zinc-blende tin carbide; WC; V/N: 15.9 A^3/atom
PdCu₄Ni₂ (P1̄); DFT-r2SCAN; V/N: 11.7 A^3/atom
W₃Sn (Pm3̄n); DFT-r2SCAN; V/N: 16.7 A^3/atom
InAl₅As₄Sb₂ (P3m1); PET-OMAD-S (machine-learned potential); V/N: 25.6 A^3/atom
MnCdGe₂As₄ (I4̄); DFT-r2SCAN; V/N: 24.5 A^3/atom
Ti₃NbRu₃Co (Amm2); DFT-r2SCAN; V/N: 14.6 A^3/atom
LiYbAg2P2 (P-3m1); DFT-PBEsol; V/N: 16.7 A^3/atom
hcp silicon; DFT (LDA); V/N: 13.9 A^3/atom [measured: Si (Fd-3m): volume = 20.02 Å³/atom (300 K, diffraction)]